Y2PtTe (space group R3m)
functional: PBEsol
volume per atom: 26.4 A^3/atom

Pd8CdAu7Bi2 (space group Cm)
functional: MACE-MPA-0 (machine-learned potential)
volume per atom: 17.9 A^3/atom

Fe2Co2Ni (space group I4mm)
functional: CHGNet 0.3.0 (machine-learned potential)
remark: doubtful: it relaxed to a cell whose proportions differ from the given one's by over 8%
volume per atom: 11.0 A^3/atom

rhombohedral Ti2InS (space group R3m, no. 160)
functional: PBEsol
volume per atom: 17.2 A^3/atom

orthorhombic PtSi
functional: PET-OMat-S (machine-learned potential)
volume per atom: 15.3 A^3/atom
experiment: volume 14.95 Å³/atom (diffraction)

orthorhombic CoPt3Cu2 (space group Pmm2, no. 25)
functional: PET-OMat-S (machine-learned potential)
volume per atom: 13.8 A^3/atom

rhombohedral Sn4CdHg3Se8 (space group R3m, no. 160)
functional: r²SCAN+D3(BJ)
volume per atom: 30.1 A^3/atom

monoclinic SrPO3F (space group P2_1/c, no. 14)
functional: PBEsol
volume per atom: 13.6 A^3/atom